[PBEsol] InGaAs2 (space group P3m1), -0.5% biaxial strain in the (0001) plane: V/N = 25.8 A^3/atom
[revPBE] TlGaBi2 (space group P4/mmm, No. 123), pressure: 3 GPa: V/N = 29.0 A^3/atom
[PET-OMat-S (machine-learned potential)] NbTi3Si4 (space group Pmmm, No. 47): V/N = 15.1 A^3/atom
[LDA] ordered W0.5Mo0.5Al5 (space group P312, No. 149), pressure: 4 GPa: V/N = 14.5 A^3/atom
[r2SCAN+rVV10] GaBNP (space group P3m1, No. 156), pressure: 2 GPa: V/N = 12.7 A^3/atom
[PBE+D3(BJ)] CuSe (space group F-43m, No. 216): V/N = 19.8 A^3/atom; vs measured: CuSe (P63/mmc): volume 19.31 Å³/atom (diffraction)
[PBEsol] Ti3VO8 (space group C2/m, No. 12), +1.5% axial strain in the [010] direction: V/N = 10.2 A^3/atom
[PET-OMAD-S (machine-learned potential)] PdNiSi2 (space group P2_1/m, No. 11), (001) in-plane biaxial strain of +1%: V/N = 13.4 A^3/atom
[PBE] K2TaF4Cl2 (space group P4/mmm, No. 123): V/N = 24.6 A^3/atom
[PBE+D3(BJ)] NbSn2S3Se3 (space group P3m1, No. 156), (0001) in-plane biaxial strain of -4.5%: V/N = 21.0 A^3/atom
[PBE+D3(BJ)] SbVAs2Cl2 (space group P-6m2, No. 187): V/N = 22.8 A^3/atom
[PBE+D3(BJ)] BiTe (space group P-3m1), -0.5% biaxial strain in the (0001) plane: V/N = 33.3 A^3/atom; vs measured: unstrained BiTe (P-3m1): volume 33.89 Å³/atom (diffraction)